{"compound": "CoAl3", "space_group": "No. 221", "system": "under uniaxial strain of -2.4% in the [111] direction", "method": "WC", "remark": "doubtful", "average vF [10⁵ m/s]": 5.543}
{"compound": "CsCl-type IrAl", "system": "at 4 gigapascals", "method": "optB88-vdW", "average vF [10⁵ m/s]": 3.827}
{"compound": "AuCuSnBi", "space_group": "No. 156", "method": "r2SCAN", "remark": "doubtful", "average vF [10⁵ m/s]": 8.434}
{"compound": "vanadium dihydride", "space_group": "No. 225", "system": "constrained to the TiH2 lattice", "method": "r2SCAN", "average vF [10⁵ m/s]": 3.598, "degree of spin polarisation around EF [%]": 27.48, "highest spin moment of any atom [Bohr magnetons]": 1.649}
{"compound": "hcp lutetium", "system": "at 4 gigapascals", "method": "vdW-DF2", "remark": "doubtful", "average vF [10⁵ m/s]": 2.965}
{"compound": "MnCoAlSi", "space_group": "No. 216", "system": "uniaxial [111] strain of +1.5%, laterally clamped", "method": "vdW-DF-C09", "average vF [10⁵ m/s]": 3.025, "strain energy per atom [meV per atom]": 3.083, "uniaxial stress σ (positive in tension) [GPa]": 5.315}
{"compound": "Pb2SbCl", "space_group": "P4/mmm", "method": "AM05+SOC", "remark": "doubtful", "average vF [10⁵ m/s]": 5.016}
{"compound": "face-centered cubic silver", "method": "r2SCAN", "average vF [10⁵ m/s]": 14.94}
{"compound": "TaMg", "space_group": "No. 221", "method": "PBEsol", "remark": "doubtful", "average vF [10⁵ m/s]": 3.331}
{"compound": "PbSiPAs", "space_group": "No. 160", "system": "at 2 gigapascals", "method": "rev-vdW-DF2", "average vF [10⁵ m/s]": 10.23}
{"compound": "NbWMo", "space_group": "P3m1", "system": "-2% biaxial strain in the (0001) plane", "method": "SCAN", "average vF [10⁵ m/s]": 7.766, "strain energy per atom [meV per atom]": 12.00, "⟨σ∥⟩ (tension positive) [GPa]": -5.988}
{"compound": "Li2LaGa", "space_group": "Fm-3m", "method": "RPBE+D3", "average vF [10⁵ m/s]": 3.572, "arithmetic mean of the Voigt and Reuss shear moduli [GPa]": 21.67, "Hill-averaged Young's modulus [GPa]": 54.05, "elastic stiffness constant C11 [GPa]": 62.85, "elastic stiffness constant C12 [GPa]": 21.93, "elastic stiffness constant C44 [GPa]": 22.53}
{"compound": "L12 Pt3Ag", "method": "r2SCAN", "remark": "doubtful", "average vF [10⁵ m/s]": 4.134}
{"compound": "RuCoNi2", "space_group": "No. 12", "system": "constrained to the FeCoNi2 lattice", "method": "LDA", "average vF [10⁵ m/s]": 2.369}
{"compound": "Ti2Ag", "space_group": "No. 139", "system": "constrained to the Zr2Ag lattice", "method": "PBEsol", "average vF [10⁵ m/s]": 3.157}
{"compound": "Heusler TiCo2Sn", "space_group": "Fm-3m", "experiment": "ordered moment = 1.03 μB (for Co, Moment per Co)", "method": "LDA", "average vF [10⁵ m/s]": 1.924, "highest spin moment of any atom [Bohr magnetons]": 0.763}